formula	symmetry	system	observed	functional	remark	result
SiTeO4	Cmmm	-	-	PET-OMAD-S+D3(BJ) (machine-learned potential)	-	atomic volume 11.0 Å³ per atom
tetragonal magnesium zinc sulfide (MgZn₃S₄)	I4̄2m	-	-	PBEsol	-	density 3.611 g/cm³; mean nearest-neighbour distance 2.338 Å; a 5.435 Å; c 10.85 Å; average distance from the S site to its 4 nearest neighbors 2.353 Å
Cu4V3Sn4	Immm	-	-	PBE	-	largest single-site spin moment (m_max) 2.120 μ_B
tetragonal intermetallic Co₂FeAl	P4/mmm	-	-	PBE	-	atomic volume 11.7 Å³ per atom
orthorhombic PbGePBr	Pmn2₁	+2% biaxial strain in the (010) plane, other dimensions held	-	HSE06@PBE	-	theoretical E_g 1.10 eV
InAlO3	R3m	-2.25% biaxial strain in the (10-10) plane, other dimensions held	-	PBE	without LO-TO splitting	highest optical phonon frequency at Γ 680 cm-1
cubic lithium oxide (Li₂O₃)	Pn3̄m	-	-	PET-OMat-S (machine-learned potential)	-	atomic volume 8.9 Å³ per atom
monoclinic Bi₄SeTe₅	Cm	-	-	LDA	-	atomic volume 31.4 Å³ per atom
orthorhombic FeOF	Pmn2₁	-	FeOF (tetragonal, P42/mnm): ordered moment = 4.8 μB (for Fe, neutron diffraction)	PBEsol+U	-	largest single-site spin moment (m_max) 4.224 μ_B
orthorhombic intermetallic CoPt₂Al₂	Imm2	on the lattice of CoNi2Al2	-	PBEsol	-	mean density of states in a window of roughly ±0.2 eV centred on E_F 0.538 states/eV per atom
monoclinic Hf₃TaSi₃Ge	Pm	-	-	AM05	doubtful: the cells may differ in a second way, such as a distortion that only some of them made, so their differences needn't come from the stated change	mean density of states in a window of roughly ±0.2 eV centred on E_F 0.387 states/eV per atom
tetragonal barium strontium titanium oxide (BaSr₂Ti₃O₉)	P4/mmm	-	-	PBEsol	doubtful	harmonic average of the effective mass of holes over crystal directions 1.125 m_0
NbN	Fm-3m	-	bulk modulus = 348 GPa	PBEsol	-	bulk elastic modulus 336 GPa
Zr2Nb3N5	R-3m	at 1.5 GPa	-	PBE	-	atomic volume 11.2 Å³ per atom
monoclinic AgBO₂	P2₁/c	-	-	PBEsol	-	theoretical E_g 1.06 eV
hexagonal MoSeTe	P6̄m2	+2% biaxial strain in the (0001) plane	-	PBE+D3(BJ)	-	lattice strain Δd/d_0 of the (0001) planes -0.853 %
rhombohedral CuScH₂F₂	R3m	-	-	rev-vdW-DF2	-	atomic volume 12.3 Å³ per atom
La2AgZnSb4	P-4m2	-2% biaxial strain in the (001) plane	-	r2SCAN	-	a 4.349 Å; c 11.07 Å; density 7.442 g/cm³; mean nearest-neighbour distance 3.007 Å; distance from lanthanum to the closest atom in its first coordination shell 3.301 Å; longest center-to-vertex distance in the La coordination polyhedron 3.708 Å
cubic zirconium cobalt germanide (Zr₄Co₇Ge₆)	Im3̄m	-1.6% biaxial strain in the (001) plane	-	PET-OMat-S (machine-learned potential)	-	atomic volume 14.2 Å³ per atom
orthorhombic iron cobalt boride (Fe₃CoB₄)	Imm2	-	-	PBEsol	-	density 7.222 g/cm³; mean nearest-neighbour distance 1.950 Å; a 2.893 Å; unit cell dimension b 2.915 Å; c 14.71 Å; average distance from the Co site to its 7 nearest neighbors 2.097 Å
willemite-II Si₃N₄	-	+1% biaxial strain in the (001) plane	unstrained Si3N4 (P63/m): volume = 10.39 Å³/atom (150 K, diffraction)	GFN1-xTB (tight binding)	-	atomic volume 10.5 Å³ per atom
tetragonal NiLa₂SiS₆	P4/mmm	-	-	r2SCAN	-	atomic volume 19.2 Å³ per atom
Re4S4SeTe3	Pm	-	-	r²SCAN+D3(BJ)	-	atomic volume 20.9 Å³ per atom
cubic ruthenium silicide (RuSi)	P2₁3	on the lattice of FeSi	-	PBEsol	-	lowest zone-center optical phonon frequency (negative if imaginary) 210.1 cm-1